First-principles data

NiPdZn2As2 (P-4m2), +0.75% uniaxial deformation along [100] by PET-OMat-S (machine-learned potential) => volume per atom 16.7 A^3/atom
AlB2-type MgB2 (P6/mmm), +3% uniaxial deformation along [11-20] by DFT-LDA => volume per atom 9.4 A^3/atom [experimental value: unstrained MgB2 (P6/mmm): volume = 9.68 Å³/atom (diffraction)]
Tl3In2P3S3 (Pmm2) by r²SCAN => volume per atom 27.9 A^3/atom
CdZn2S3 (Imm2) by GGA-PBEsol => volume per atom 20.9 A^3/atom
WIn2PO8 (Cmmm) by HSE => volume per atom 10.9 A^3/atom
CoNi5 (P4/mmm), -1.6% uniaxial deformation along [110] by r²SCAN => volume per atom 10.5 A^3/atom
VCoGa2 (P4/mmm) by PET-OMat-S (machine-learned potential) => volume per atom 13.1 A^3/atom
YInS3 (Pnma) by GGA-PBEsol => volume per atom 21.4 A^3/atom
MgCd5S2Te4 (P3m1), under 1.5 GPa by GGA-PBEsol => volume per atom 29.7 A^3/atom
K2SnNbO6 (Fm-3m) by r²SCAN => volume per atom 13.2 A^3/atom
Mg2OS (Pmmn), biaxial ε_∥ = -0.8%, (001) plane by PET-OMat-S (machine-learned potential) => volume per atom 14.0 A^3/atom
ordered In0.4Al0.6As0.6P0.4 (R3m), biaxial ε_∥ = -0.5%, (0001) plane by r²SCAN => volume per atom 23.8 A^3/atom
Nb6CN2 (P-31m) by r²SCAN => volume per atom 13.7 A^3/atom
BaCu2O2 (I41/amd) by DFT-LDA => volume per atom 15.5 A^3/atom [experimental value: volume = 16.48 Å³/atom (diffraction)]
NaBrCl2 (P63/mmc) by DFT-LDA => volume per atom 27.9 A^3/atom
SrZrSb (I4/mmm) by MACE-MPA-0 (machine-learned potential) => volume per atom 29.4 A^3/atom